DFT results

formula & symmetry & case & measured & theory & remark & result \\
\hline
monoclinic CoCuTa10 & C2/m & - & - & LDA & - & magnetic moment 0.03 μB per atom \\
trigonal MgS5SeZn5 & P3m1 & - & - & PBEsol & - & conduction-band effective mass 0.16 m_e \\
rhombohedral MgSr2Zn & R3m & - & - & MS-B86bl & - & density of states within about 0.2 eV of the Fermi energy 0.981 states/eV per atom; average v_F 4.407 10⁵ m/s \\
zinc-blende BrCu & - & - & formation enthalpy -104.6 kJ/mol (sphalerite) & SOGGA & - & formation energy -0.30 eV atom⁻¹ \\
tetragonal CdGa2Se4 & P-42m & - & CdGa2Se4 (I-4): volume 25.28 Å³/atom (diffraction) & SCAN+rVV10 & - & volume per atom 25.5 Å^3/atom \\
cubic Mg2Si & - & shear strain of +3% between the [001] and [110] directions & - & r2SCAN & - & E_strained − E_unstrained 3.023 meV/atom; τ_shear 1.530 GPa \\
monoclinic Pt2S2Se4Zr & C2/m & - & - & DD-PBE0 & - & computed band-gap energy 0.96 eV \\
rhombohedral CNi3 & - & under biaxial strain of +2.4% in the (0001) plane & - & r2SCAN & - & lowest optical-branch frequency at the BZ center (negative for an imaginary mode) 122.5 cm-1 \\
monoclinic Al2GaO7P & Cm & - & - & LDA (VWN) & doubtful: it includes the strain energy of another functional's geometry & energy of mixing ΔE_mix (reference states: Al3PO7 and Ga3PO7, both in space group R3m) 1.955 meV/atom \\
monoclinic P4V & C2/c & under biaxial strain of -2.4% in the (100) plane & - & LDA (VWN) & - & density of states within about 0.2 eV of the Fermi energy 0.446 states/eV per atom \\
tetragonal Ba2Lu2O5 & P4/mmm & under biaxial strain of +1.5% in the (001) plane & - & PBEsol & - & E_strained − E_unstrained 5.552 meV/atom; avg. in-plane stress (+ = tension) 3.499 GPa \\
tetragonal CoGaNi2 & P4/mmm & - & - & HSE06 & doubtful & volume per atom 11.7 Å^3/atom \\
monoclinic Br2PtS & P2_1/m & under biaxial strain of +2% in the (100) plane & - & vdW-DF-C09 & - & computed band-gap energy 0.87 eV \\
tetragonal Mg3SnTe4 & I-42m & - & - & PET-OMAD-S (machine-learned potential) & - & stiffness matrix element C11 43.25 GPa; stiffness matrix element C12 31.73 GPa; stiffness matrix element C13 29.26 GPa; stiffness matrix element C33 39.75 GPa; stiffness matrix element C44 -0.97 GPa \\
orthorhombic BaF6Pb2 & Immm & under 2.5 GPa pressure & - & PBEsol & - & lowest optical-branch frequency at the BZ center (negative for an imaginary mode) 55.06 cm-1; mean high-frequency relative permittivity 3.084; directionally averaged long-wavelength refractive index 1.756 \\
orthorhombic CaGaLuSi & Amm2 & keeping the CaLaGaSi lattice & - & HSE06 & - & density of states within about 0.2 eV of the Fermi energy 0.475 states/eV per atom \\
NbV2 & Fd-3m & - & - & optB88-vdW & - & density of states within about 0.2 eV of the Fermi energy 1.450 states/eV per atom; Hill shear modulus 25.54 GPa; aggregate Young's modulus Y (VRH) 73.33 GPa; stiffness matrix element C11 220.6 GPa; stiffness matrix element C12 172.9 GPa; stiffness matrix element C44 26.73 GPa \\
Y3NiLi2Al3 & P-62m & - & - & HSEsol & - & density of states within about 0.2 eV of the Fermi energy 0.475 states/eV per atom; spin polarization around the Fermi energy -36.76 %; largest on-site spin moment 0.150 Bohr magnetons \\
trigonal Al3In3NP5 & P3m1 & - & - & GFN1-xTB (tight binding) & without LO-TO splitting & highest-frequency Γ mode without LO–TO splitting 437 cm-1 \\
monoclinic Hf2In3Mg6Zr & C2/m & under 8 GPa pressure & - & PBEsol & - & volume per atom 18.9 Å^3/atom \\
tetragonal Al2Ga2In3P7 & I-4m2 & keeping the In3Ga2Al2As7 lattice & - & PBEsol & - & computed band-gap energy 0.66 eV \\
NaIrF6 & R-3 & - & - & r2SCAN & - & magnetic moment 0.25 μB per atom \\
KTl2TaSe4 & I-42m & - & - & PBEsol & - & computed band-gap energy 2.01 eV \\
hexagonal BaCdOSe & P6_3mc & - & - & r2SCAN & - & static dielectric constant κ 11.1 \\